t-zirconium(IV) oxide, +2% biaxial strain in the (001) plane, other dimensions held | HSE06@PBE | calculated Eg: 5.7 eV; vs measured: unstrained ZrO2 (tetragonal, P42/nmc): band gap = 5.8 eV
ordered W0.25Mo0.75S2 (#44), -2% uniaxial strain along [001] | DFT (LDA) | calculated Eg: 0.9 eV
NbZrSi2O8 (#119), +3.6% uniaxial strain along [001], other dimensions held | DFT-PBEsol | calculated Eg: 0.0 eV
MgZnSe2 (P3m1), P3m1 order with 38% unlike pairs | DFT (LDA) | calculated Eg: 1.3 eV
ordered In0.8Ga0.2P0.4As0.6 (#160) | rSCAN (remark: doubtful: the gap is so narrow that the bands may be crossed or inverted) | calculated Eg: 0.1 eV
YPt2InP (P4/nmm) | DFT (LDA) | calculated Eg: 0.0 eV
ordered Si0.5Ge0.25Sn0.25 (#160) | revTPSS | calculated Eg: 0.0 eV
WMoO5 (#38), +2.4% biaxial strain in the (001) plane | DFT-PBEsol | calculated Eg: 0.0 eV
ordered SnCdPI0.5Br0.5, 2D sheet | HSE06+D3(BJ) | calculated Eg: 1.5 eV
AuAg2CuIn12 (#25), -0.8% biaxial strain in the (100) plane | DFT-r2SCAN | calculated Eg: 0.0 eV
TiNbO4 (#65), +3.38% shear strain between [001] and [010] | DFT-PBEsol | calculated Eg: 0.0 eV
AgInAu2Sn (#156), +2.4% biaxial strain in the (10-10) plane | PBE+SOC | calculated Eg: 0.0 eV
Si3GeO8 (C2), +3.38% shear strain between [010] and [001] | PBE0@PBE | calculated Eg: 7.5 eV
Sr2PbTiO6 (#87) | DFT (LDA) | calculated Eg: 1.7 eV
SnSi3 (P-4m2) | PBE0 | calculated Eg: 1.4 eV
ordered Sc0.5Al1.5BN3 (#156) | DFT-HSE06 | calculated Eg: 3.5 eV
tungsten(VI) dioxydibromide (WO2Br2) (#51), +1% uniaxial strain along [100] | PBE0@PBE | calculated Eg: 2.4 eV
ordered P2S1.5Se1.5 (#8), +1.2% biaxial strain in the (001) plane | RPBE+D3 | calculated Eg: 0.0 eV
B2 thallium monochloride | B3PW91 | calculated Eg: 3.3 eV; vs measured: band gap = 3.2 eV (single crystal, luminescence excitation spectra)
epsilon-indium(II) selenide (#187), -0.8% biaxial strain in the (0001) plane | PBE+D3(BJ) | calculated Eg: 0.4 eV; vs measured: unstrained InSe (P-6m2): band gap = 1.31 eV (4 K, near-band-edge photoluminescence peak)
LuGaAl2S6 (R3) | HSE06@PBE | calculated Eg: 2.6 eV
SrFCl (#129), on the lattice of SrFBr | PBE+D3(BJ) | calculated Eg: 5.5 eV
Ag2Na2Cl3Br (Pmm2), on the lattice of Ag2Cu2Cl3Br | PBE+D3 | calculated Eg: 2.4 eV
Pd3Nb2Se8 (#55) | PBE0@PBE | calculated Eg: 1.8 eV